Simulation summary

Cd(OH)Cl [P63mc]
functional: r2SCAN+rVV10
volume: 14.7 Å³ per atom
observed: volume 14.87 Å³/atom (diffraction)

CuBO₂ [No. 122], (101) slab
functional: r2SCAN+U
E_surf: 0.74 J/m^2

YGeO [P4/nmm]
functional: r²SCAN
compression modulus: 94 GPa

titania(B) [No. 12], (001) slab, on: cation
functional: r²SCAN
ΔE_ads(H₂O) at a metal/metalloid cation site: -0.56 eV
ΔE_ads(NH₃) at a metal/metalloid cation site: -0.72 eV
H₂O adsorption energy minus NH₃ adsorption energy on a metal/metalloid cation: 0.16 eV

Co₁₆Si₁₅As [No. 1]
functional: r²SCAN
formation energy per atom: -0.43 eV/atom

Zn₇CrTa₁₆O₄₈ [No. 65]
functional: r2SCANh
volume: 11.4 Å³ per atom

KPb2BiSe4 [R-3m]
functional: r²SCAN
volume: 30.5 Å³ per atom

chalcopyrite copper aluminum sulfide
functional: r2SCAN+rVV10
formation energy per atom: -0.98 eV/atom

Sc₂Mo₆N₉ [No. 193]
functional: r²SCAN
volume: 10.5 Å³ per atom

CoIn₂ [No. 70], (011) slab
functional: PET-MAD, on structures that it relaxed and DFT didn't
remark: on (011), C next to Co, O to In
activation energy for dissociative chemisorption of CO₂(g) (ML potential energies and geometries): 0.33 eV
ΔE‡(CO₂* dissociation, MLIP//MLIP): 0.76 eV
energy of the CO₂ dissociation transition state, optimised and evaluated with a machine-learned interatomic potential: 0.33 eV
E_ads(dissociated CO₂, adjacent fragments, MLIP//MLIP): -0.61 eV

Ir₃Pt₂Pb₂Sn₄ [No. 164]
functional: r²SCAN
volume: 21.5 Å³ per atom

RbNa₂Th₆Mg₈P₈N₆H [No. 139]
functional: r2SCAN+rVV10
volume: 19.7 Å³ per atom